Computed values

When Sn$_{2}$S$_{3}$Se [P2/m] is calculated with PBE+D3(BJ), the formation energy is -0.50 eV/atom.
We ran MACE-MPA-0 (machine-learned potential) on Na$_{6}$Se$_{5}$O [P3] (remark: doubtful) and found that its formation energy is -0.92 eV/atom.
When CoAgAl$_{2}$ intermetallic [P4/mmm] (biaxially strained by -2.4% in the (001) plane) is calculated with PBEsol, the volume is 13.5 Å³/atom.
When GaN (gallium nitride) is calculated with PBEsol, the lowest optical phonon at the zone centre (negative if imaginary) is 136.1 cm⁻¹, the mean electronic relative permittivity is 5.851 and the long-wavelength refractive index (mean over directions) is 2.419. In experiments on GaN (P63mc), the electronic permittivity is 5.4 (wurtzite) and the refractive index is 2.5 (wurtzite).
We ran PBEsol on ZrHfGe$_{2}$O$_{8}$ [I-4] (biaxially strained by -2% in the (001) plane) (remark: doubtful) and found that its hole mass (harmonic mean over directions) is 1.404 m_e.
We ran PET-OMat-S (machine-learned potential) on CdRuP$_{2}$ (cadmium ruthenium phosphide) [R3m] and found that its lowest optical phonon at the zone centre (negative if imaginary) is 48.81 cm⁻¹.
We ran AM05 on B1 NaBr (biaxially strained by -1.2% in the (001) plane) and found that its hole mass (harmonic mean over directions) is 1.013 m_e, its energy relative to the unstrained cell is 1.635 meV/atom and its mean in-plane stress, positive in tension is -0.573 GPa.
When TiPtSe$_{4}$ (titanium platinum selenide) [C2/m] is calculated with LDA (remark: doubtful: it includes the strain energy of another functional's geometry), the formation energy is -0.66 eV/atom.
We ran LDA on IrMoO$_{4}$ (iridium molybdenum oxide) [Cmmm] (P = 15 GPa) (remark: not the ground state) and found that its density of states at the Fermi level is 0.553 states/eV per atom, its spin polarisation near the Fermi level is 29.84 % and its largest spin moment on one atom is 0.259 μB.
When an atomically thin sheet of MoS$_{2}$ (molybdenum sulfide) (uniaxial ε = +3% along the shortest lattice translation) is calculated with GFN1-xTB (tight binding), the lowest optical phonon at the zone centre (negative if imaginary) is 232.2 cm⁻¹.
When Sb4SeS5 [P21/m] is calculated with PBE, the volume is 26.9 Å³/atom.
We ran PBE on Ag$_{2}$Cu$_{2}$Al intermetallic [R3m] (+2.4% axial strain in the [0001] direction) (remark: doubtful: the k-mesh, or the interpolation on it, may be too coarse) and found that its density of states within about 0.2 eV of the Fermi level is 0.293 states/eV per atom.
When rock-salt LiI (P = 3 GPa) is calculated with r2SCAN, the volume is 24.5 Å³/atom. As measured, LiI (Fm-3m) at ambient pressure has a volume of 27.00 Å³/atom (diffraction).
When ZrTiTa$_{2}$Si$_{4}$ (zirconium titanium tantalum silicide) [Pmm2] is calculated with r2SCAN, the volume is 16.0 Å³/atom.
We ran PBEsol on SnSi$_{3}$O$_{8}$ [Cmmm] (fixed GeSi$_{3}$O$_{8}$ cell) and found that its calculated smallest direct gap is 4.016 eV.
When Cu2O [Pn-3m] (+2.25% shear strain between [001] and [110]) is calculated with PBE, the lowest optical phonon at the zone centre (negative if imaginary) is 68.94 cm⁻¹.
We ran PBE on AlVC2 [P3m1] (+2% biaxial strain in the (0001) plane) and found that its density of states within about 0.2 eV of the Fermi level is 0.285 states/eV per atom.
We ran PBEsol on MgPbSn$_{2}$O$_{6}$ (magnesium lead tin oxide) [R3] (remark: doubtful: it includes the strain energy of another functional's geometry) and found that its formation energy is -1.78 eV/atom.
When K$_{2}$Mn$_{3}$GaO$_{8}$ (potassium manganese gallium oxide) [C2/m] is calculated with PBE+U, the lattice constant a is 10.86 Å, the lattice constant b is 6.068 Å, the lattice constant c is 6.173 Å and the β of the conventional cell is 116.3 °.
We ran PBEsol on TaPbS$_{2}$ (tantalum lead sulfide) [P6$_{3}$/mmc] and found that its formation energy is -0.96 eV/atom.
We ran PBE on BaFe$_{2}$Al$_{9}$ intermetallic [P6/mmm] (biaxially strained by -1% in the (0001) plane) and found that its calculated band gap is 0.00 eV. Experimentally, unstrained BaFe2Al9 (hexagonal BaFe2Al9 type, P6/mmm) has a band gap of 0 eV (metallic, no gap).
We ran PBEsol on Pb$_{2}$Si$_{2}$CGe$_{3}$ [Pm] and found that its calculated band gap is 0.00 eV.
We ran PBE on AgCuCl2 [P3m1] (+2.4% biaxial strain in the (0001) plane) and found that its energy relative to the unstrained cell is 2.766 meV/atom and its mean in-plane stress, positive in tension is 0.880 GPa.
When TaNbS$_{4}$ (tantalum niobium sulfide) [P-3m1] is calculated with MACE-MPA-0 (machine-learned potential) (remark: doubtful: it includes the strain energy of another functional's geometry), the formation energy is -1.03 eV/atom.